ScGaAl4N6 (Cm)
functional: PET-MAD-S 1.6 (machine-learned potential)
shear modulus (Hill average): 99.10 GPa
Young's modulus (Hill average): 252.7 GPa

NaNiFeAs2 (I-4m2)
functional: PET-OMat-S (machine-learned potential)
shear modulus (Hill average): 19.75 GPa
Young's modulus (Hill average): 52.18 GPa
elastic constant C11: 102.5 GPa
elastic constant C12: 45.55 GPa
elastic constant C13: 37.78 GPa
elastic constant C33: 43.30 GPa

AlB2-type ZrB2
functional: PET-OMAD-S (machine-learned potential)
shear modulus (Hill average): 201.2 GPa
Young's modulus (Hill average): 463.1 GPa
elastic constant C11: 512.5 GPa
elastic constant C12: 48.81 GPa
elastic constant C13: 129.3 GPa
elastic constant C33: 356.6 GPa
observed: shear modulus 220 GPa (ceramic), Young's modulus 503 GPa (hexagonal), C11 567.8 GPa (single crystal, 300 K), C12 57 GPa (hexagonal), C13 120.5 GPa (single crystal, 300 K), C33 436 GPa (hexagonal)

InAs (P6_3mc), in the unit cell of InSb
functional: PET-OMat-S+D3(BJ) (machine-learned potential)
shear modulus (Hill average): 21.52 GPa
Young's modulus (Hill average): 45.58 GPa
elastic constant C11: 47.29 GPa
elastic constant C12: 4.45 GPa
elastic constant C13: -0.48 GPa
elastic constant C33: 53.48 GPa
observed: unstrained InAs (F-43m): shear modulus 29.5 GPa (isotropic average of measured elastic constants), Young's modulus 76 GPa (polycrystal)

PtTiSi2 (Pmn2_1)
functional: PET-OMat-S (machine-learned potential)
shear modulus (Hill average): 51.54 GPa
Young's modulus (Hill average): 138.3 GPa
Poisson's ratio (Hill average): 0.342
longitudinal speed of sound in a polycrystal: 5.188 km/s
transverse speed of sound in a polycrystal: 2.542 km/s
elastic Debye temperature: 340.4 K

ordered Sn0.5Si0.5O2 (F-43m)
functional: rigid-ion Morse (force field)
shear modulus (Hill average): 23.36 GPa
Young's modulus (Hill average): 64.89 GPa
elastic constant C11: 113.3 GPa
elastic constant C12: 89.58 GPa
elastic constant C44: 36.68 GPa
Poisson's ratio (Hill average): 0.389

ZnO (F-43m)
functional: PBE+D3(BJ)
shear modulus (Hill average): 38.43 GPa
Young's modulus (Hill average): 105.4 GPa
elastic constant C11: 160.7 GPa
elastic constant C12: 123.6 GPa
elastic constant C44: 62.31 GPa
observed: ZnO (hexagonal, P63mc): Young's modulus 122 GPa (293 K, polycrystal average from single-crystal data); ZnO (zincite, P63mc): shear modulus 46.3 GPa (single crystal, 298 K, constant electric field)

Li3PSeS3 (Ama2)
functional: MACE-MPA-0+D3(BJ) (machine-learned potential)
shear modulus (Hill average): 11.72 GPa
Young's modulus (Hill average): 31.57 GPa
highest zone-centre vibration of the computed cell: 519.6 cm⁻¹
energy relative to the Cm order: 1.854 meV/atom

IrRh2Co3 (Cm)
functional: PET-OMat-S (machine-learned potential)
shear modulus (Hill average): 100.9 GPa
Young's modulus (Hill average): 250.4 GPa
Poisson's ratio (Hill average): 0.241
longitudinal speed of sound in a polycrystal: 4.857 km/s
transverse speed of sound in a polycrystal: 2.838 km/s
elastic Debye temperature: 401.7 K

ZrSn3S6Se2 (Cm)
functional: MACE-MPA-0 (machine-learned potential)
shear modulus (Hill average): 19.96 GPa
Young's modulus (Hill average): 49.61 GPa

zinc-blende InP
functional: vdW-DF-cx
shear modulus (Hill average): 30.31 GPa
Young's modulus (Hill average): 78.28 GPa
energy relative to the wurtzite structure: -7.24 meV/atom
observed: shear modulus 34 GPa, Young's modulus 86 GPa

Cs2CuAsF6 (P4/mmm)
functional: SevenNet-0 (machine-learned potential)
shear modulus (Hill average): 15.31 GPa
Young's modulus (Hill average): 39.83 GPa
elastic constant C11: 83.05 GPa
elastic constant C12: 39.43 GPa
elastic constant C13: 21.40 GPa
elastic constant C33: 27.77 GPa

calcite-type AlBO3 (R-3c)
functional: MACE-MPA-0 (machine-learned potential)
shear modulus (Hill average): 128.2 GPa
Young's modulus (Hill average): 321.0 GPa
elastic constant C11: 470.2 GPa
elastic constant C12: 150.6 GPa
elastic constant C13: 92.91 GPa
elastic constant C33: 357.4 GPa

Fe2Pt3Pd3 (P4mm)
functional: EAM (force field)
shear modulus (Hill average): 70.43 GPa
Young's modulus (Hill average): 191.8 GPa
elastic constant C11: 291.1 GPa
elastic constant C12: 202.7 GPa
elastic constant C13: 200.3 GPa
elastic constant C33: 287.4 GPa

wurtzite GaAs (P6_3mc)
functional: bond-order (force field)
shear modulus (Hill average): 40.87 GPa
Young's modulus (Hill average): 103.8 GPa
energy relative to the zinc blende structure: 0.00 meV/atom
Poisson's ratio (Hill average): 0.270
Vickers hardness (empirical estimate): 6.171 GPa
longitudinal speed of sound in a polycrystal: 4.952 km/s
observed: GaAs (F-43m): Young's modulus 117 GPa, Poisson's ratio 0.24, Knoop hardness 750 kgf/mm² (50 g load), longitudinal speed of sound 5.12 km/s; GaAs (zincblende, F-43m): shear modulus 48.8 GPa (isotropic polycrystal average)

Al4P3As (Amm2)
functional: GFN1-xTB (tight binding)
shear modulus (Hill average): 35.75 GPa
Young's modulus (Hill average): 91.62 GPa
Poisson's ratio (Hill average): 0.281
Vickers hardness (empirical estimate): 5.399 GPa
longitudinal speed of sound in a polycrystal: 6.631 km/s
transverse speed of sound in a polycrystal: 3.658 km/s

LiGaTe2 (R-3m)
functional: PET-OMAD-S (machine-learned potential)
shear modulus (Hill average): 19.50 GPa
Young's modulus (Hill average): 49.84 GPa
elastic constant C11: 68.79 GPa
elastic constant C12: 31.07 GPa
elastic constant C13: 20.81 GPa
elastic constant C33: 57.45 GPa

NaBiO2 (R-3m)
functional: SevenNet-0 (machine-learned potential)
shear modulus (Hill average): 30.11 GPa
Young's modulus (Hill average): 77.56 GPa
elastic constant C11: 122.3 GPa
elastic constant C12: 41.42 GPa
elastic constant C13: 33.60 GPa
elastic constant C33: 93.16 GPa

InGa3As4 (P3m1)
functional: GFN1-xTB (tight binding)
shear modulus (Hill average): 25.28 GPa
Young's modulus (Hill average): 66.46 GPa
elastic constant C11: 94.88 GPa
elastic constant C12: 44.70 GPa
elastic constant C13: 33.83 GPa
elastic constant C33: 124.9 GPa

Co3Ag (Imm2)
functional: EAM (force field)
shear modulus (Hill average): 37.21 GPa
Young's modulus (Hill average): 103.2 GPa
Poisson's ratio (Hill average): 0.386
longitudinal speed of sound in a polycrystal: 4.669 km/s
transverse speed of sound in a polycrystal: 2.009 km/s
elastic Debye temperature: 288.8 K

NaAgCl2 (P3m1)
functional: PET-OMAD-S (machine-learned potential)
shear modulus (Hill average): 12.11 GPa
Young's modulus (Hill average): 32.50 GPa
elastic constant C11: 49.82 GPa
elastic constant C12: 25.52 GPa
elastic constant C13: 28.12 GPa
elastic constant C33: 44.79 GPa

NbWTi2O8 (Imm2)
functional: PET-MAD-S 1.6 (machine-learned potential)
shear modulus (Hill average): 80.82 GPa
Young's modulus (Hill average): 217.0 GPa

rock-salt SnSe
functional: DFT-PBE
shear modulus (Hill average): 29.89 GPa
Young's modulus (Hill average): 74.47 GPa
elastic constant C11: 125.7 GPa
elastic constant C12: 10.46 GPa
elastic constant C44: 18.64 GPa
Poisson's ratio (Hill average): 0.246
observed: SnSe (Pnma): shear modulus 9.7 GPa (ultrasonic pulse echo), Young's modulus 26.4 GPa (ultrasonic pulse echo); SnSe (α, Pnma): Poisson's ratio 0.22

RuPtNi2Si4 (Pm)
functional: SevenNet-l3i5 (machine-learned potential)
shear modulus (Hill average): 49.40 GPa
Young's modulus (Hill average): 135.8 GPa
Poisson's ratio (Hill average): 0.374
longitudinal speed of sound in a polycrystal: 5.496 km/s
transverse speed of sound in a polycrystal: 2.464 km/s
elastic Debye temperature: 348.3 K

InGa2P3 (Imm2)
functional: GFN1-xTB (tight binding)
shear modulus (Hill average): 35.56 GPa
Young's modulus (Hill average): 91.53 GPa
Poisson's ratio (Hill average): 0.287
Vickers hardness (empirical estimate): 5.370 GPa
longitudinal speed of sound in a polycrystal: 5.383 km/s
transverse speed of sound in a polycrystal: 2.942 km/s

TiSiC2 (P3m1)
functional: MACE-MPA-0 (machine-learned potential)
shear modulus (Hill average): 62.10 GPa
Young's modulus (Hill average): 165.2 GPa
elastic constant C11: 287.9 GPa
elastic constant C12: 153.8 GPa
elastic constant C13: 90.46 GPa
elastic constant C33: 237.8 GPa

InNi2BiSb2 (R3m)
functional: PET-OMat-S (machine-learned potential)
shear modulus (Hill average): 19.40 GPa
Young's modulus (Hill average): 53.33 GPa
elastic constant C11: 110.8 GPa
elastic constant C12: 52.97 GPa
elastic constant C13: 64.09 GPa
elastic constant C33: 70.57 GPa

α-W
functional: CHGNet 0.3.0 (machine-learned potential)
shear modulus (Hill average): 53.62 GPa
Young's modulus (Hill average): 150.7 GPa
elastic constant C11: 321.5 GPa
elastic constant C12: 235.9 GPa
elastic constant C44: 62.34 GPa
Poisson's ratio (Hill average): 0.405
observed: shear modulus 157 GPa (polycrystal, 298 K, typical value, isotropic), Young's modulus 407 GPa (bcc, 293 K), C11 523 GPa (bcc, single crystal, 298 K), C12 204.53 GPa (bcc, single crystal, 300 K, adiabatic), C44 161 GPa (cubic, single crystal, 298 K, adiabatic), Poisson's ratio 0.28 (bulk)

NaInF4 (R-3m)
functional: PET-MAD-S 1.6 (machine-learned potential)
shear modulus (Hill average): 28.63 GPa
Young's modulus (Hill average): 75.48 GPa
elastic constant C11: 125.1 GPa
elastic constant C12: 70.94 GPa
elastic constant C13: 40.70 GPa
elastic constant C33: 89.08 GPa

ordered Mg0.75Zn0.25O (C2/m)
functional: MACE-MPA-0 (machine-learned potential)
shear modulus (Hill average): 96.80 GPa
Young's modulus (Hill average): 240.1 GPa

Pb3Sn (P-4m2)
functional: PET-MAD-S 1.6 (machine-learned potential)
shear modulus (Hill average): 12.45 GPa
Young's modulus (Hill average): 33.29 GPa
elastic constant C11: 55.04 GPa
elastic constant C12: 19.53 GPa
elastic constant C13: 28.48 GPa
elastic constant C33: 43.71 GPa

Ba2TiPbO6 (Fm-3m)
functional: SevenNet-l3i5 (machine-learned potential)
shear modulus (Hill average): 76.77 GPa
Young's modulus (Hill average): 194.1 GPa
elastic constant C11: 235.7 GPa
elastic constant C12: 88.09 GPa
elastic constant C44: 78.81 GPa
Poisson's ratio (Hill average): 0.264